Computed values

compound	space group	case	experiment	functional	remark	mean atomic volume [Å^3/atom]
cubic Na6Se2O8FCl	Fm-3m	-	-	PBEsol	-	16
monoclinic PtNiO4	C2/m	(100) biaxial strain, ε = -1%	-	PBE+D3(BJ)	-	11
trigonal NbSiC2	P3m1	(0001) biaxial strain, ε = -1%	-	PET-MAD-S 1.6 (machine-learned potential)	-	12
orthorhombic ordered Ta0.125Nb0.875C	Fmm2	-	-	PBEsol	-	11
orthorhombic ordered Ta0.5Nb0.5B	Amm2	-	-	PBE	-	11
rhombohedral WRu	R-3m	-	-	PBEsol	-	15
orthorhombic FePtPdNi	Pmmm	-	-	PBE	-	14
tetragonal ordered Ta0.5Nb0.5Ru	P4/mmm	(100) biaxial strain, ε = -1.5%	-	PBEsol	-	15
Cs2PbF6	Fm-3m	-	-	PBE+D3	-	22
Pd3NiSi4	R3	-	-	MACE-MPA-0 (machine-learned potential)	-	13
cubic NdRuO3	Pm-3m	-	-	PBE	-	12
ScZnAlC2	P-4m2	at 4.5 GPa	-	PBEsol	-	13
rhombohedral MnGeO3	R3c	under 5 GPa pressure	MnGeO3 (Pbca) at ambient pressure: volume = 12.20 Å³/atom (diffraction)	r²SCAN	not the ground state	10
In2ScGa2AlN6	Cm	+0.5% uniaxial strain along [001]	-	MACE-MPA-0 (machine-learned potential)	-	13
trigonal GeSi3C3Sn	P3m1	under 3 GPa pressure	-	r²SCAN	-	14
orthorhombic Ni2GaSb	Pmn2_1	(001) biaxial strain, ε = +3.6%	-	PET-MAD-S 1.6 (machine-learned potential)	-	15